ZrS2, 2D sheet; r2SCAN; E_vac − E_CBM 5.23 eV
Ba2ZrSnO6 (P4/mmm); PBE; calculated smallest direct gap 2.269 eV [observed: BaZr0.5Sn0.5O3 (alloy, Pm-3m): band gap = 4.2 eV (UV-vis diffuse reflectance at room temperature)]